{"formula": "Ru3Rh", "sg": "Pmm2", "xc": "DFT (r2SCAN)", "density ρ [g/cc]": 12.46, "average nearest-neighbour interatomic distance [Å]": 2.643, "unit-cell edge length a [Å]": 2.702, "lattice parameter b [Å]": 4.275, "lattice parameter c [Å]": 4.685, "mean distance between the rhodium site and the 12 closest atoms [Å]": 2.676}
{"formula": "Al4Fe6MnHf", "sg": "C2/m", "xc": "DFT (r2SCAN)", "remark": "doubtful: it relaxed to a cell whose proportions differ from the given one's by over 8%", "DOS within ~0.4 eV of E_F [states/eV per atom]": 0.674, "spin polarization around the Fermi energy [%]": -47.15, "VRH shear modulus G [GPa]": 62.80, "VRH Young's modulus [GPa]": 159.3, "highest Γ-point phonon frequency of the simulation cell [cm-1]": 372.9, "highest spin moment of any atom [μ_B]": 3.413}
{"formula": "CuIrBa2", "sg": "R3m", "xc": "hybrid DFT (HSE06)", "frequency of the lowest Γ-point optical mode (negative values denote imaginary frequencies) [cm-1]": 56.06}
{"formula": "LaZrNi2", "sg": "Amm2", "xc": "MACE-MPA-0 (machine-learned potential)", "volume [A^3/atom]": 20}
{"formula": "Al3CuAs2Se2", "sg": "P-4m2", "xc": "DFT (PBEsol)", "frequency of the lowest Γ-point optical mode (negative values denote imaginary frequencies) [cm-1]": 55.88}
{"formula": "ZnAg6", "sg": "C2/m", "xc": "DFT (r2SCAN)", "heat of formation [eV per atom]": 0.0}
{"formula": "BaAuGa2Al", "sg": "I-4m2", "xc": "DFT (PBEsol)", "frequency of the lowest Γ-point optical mode (negative values denote imaginary frequencies) [cm-1]": 40.46}
{"formula": "ordered In0.75Ga0.25Sb", "sg": "Pmm2", "xc": "HISS+SOC", "calculated smallest direct gap [eV]": 0.308}
{"formula": "Cd3CaO4", "sg": "Pmmm", "xc": "DFT (PBEsol)", "elastic Debye temperature θ_D [K]": 395.2}
{"formula": "A15 Nb3Pt", "sg": "Pm-3n", "experiment": "volume 17.13 Å³/atom (diffraction)", "xc": "DFT (r2SCAN)", "volume [A^3/atom]": 17}
{"formula": "NiMn2Cr", "sg": "P4/mmm", "xc": "PET-OMat-S (machine-learned potential)", "VRH shear modulus G [GPa]": 45.84, "VRH Young's modulus [GPa]": 113.3, "elastic constant C11 [GPa]": 118.6, "elastic constant C12 [GPa]": 100.3, "elastic constant C13 [GPa]": 35.65, "elastic constant C33 [GPa]": 92.88}
{"formula": "KYIn2Cl6", "sg": "R3", "xc": "DFT (PBEsol)", "B_0 [GPa]": 14}
{"formula": "Zn4Hf4BiSb3", "sg": "I4mm", "xc": "DFT (PBEsol)", "heat of formation [eV per atom]": -0.3}
{"formula": "RuRh2", "sg": "Immm", "xc": "WC", "DOS within ~0.2 eV of E_F [states/eV per atom]": 0.949, "mean Fermi velocity ⟨v_F⟩ [10⁵ m/s]": 4.948}
{"formula": "CuPt5Zn2", "sg": "I4/mmm", "xc": "DFT (PBEsol)", "elastic constant C44 [GPa]": 106.3, "Poisson's ratio ν_H in the Hill approximation": 0.344, "longitudinal sound velocity v_l (polycrystalline) [km s⁻¹]": 4.441, "aggregate shear-wave velocity V_S [km s⁻¹]": 2.168, "elastic Debye temperature θ_D [K]": 299.8}
{"formula": "PdKRb2F6", "sg": "I4/m", "xc": "PET-MAD-S 1.6 (machine-learned potential)", "heat of formation [eV per atom]": -2.5}
{"formula": "In2AlGaSbAs3", "sg": "Pmm2", "xc": "optB88-vdW", "heat of formation [eV per atom]": -0.3}
{"formula": "Zn2MgO3", "sg": "I-4m2", "case": "biaxially strained by -1.5% in the (110) plane", "experiment": "Zn2MgO3 (alloy, P63mc): band gap 3.99 eV (film, optical transmission)", "xc": "HSE12s", "calculated smallest direct gap [eV]": 3.570}
{"formula": "Sr4Mn4Sn3Ge", "sg": "I4mm", "xc": "hybrid DFT (HSE06)", "remark": "not the ground state; doubtful", "volume [A^3/atom]": 28}
{"formula": "AlGa2P2As", "sg": "I-4m2", "xc": "PET-OMAD-S (machine-learned potential)", "remark": "without LO-TO splitting", "top zone-centre optical mode [cm-1]": 427}
{"formula": "Ag2POF5", "sg": "Imm2", "case": "in the unit cell of Ag2AsOF5", "xc": "DFT (PBEsol)", "frequency of the lowest Γ-point optical mode (negative values denote imaginary frequencies) [cm-1]": -40.38, "direction-averaged optical dielectric constant": 2.345, "long-wavelength refractive index n_∞ averaged over polarisation directions": 1.531}
{"formula": "Cu5Ge", "sg": "C2/m", "xc": "WC", "calculated energy gap [eV]": 0.0}
{"formula": "SrZn3S4", "sg": "P4/mmm", "xc": "DFT (r2SCAN)", "volume [A^3/atom]": 20}
{"formula": "ScSr2SbO6", "sg": "R-3", "xc": "DFT (r2SCAN)", "heat of formation [eV per atom]": -3.0}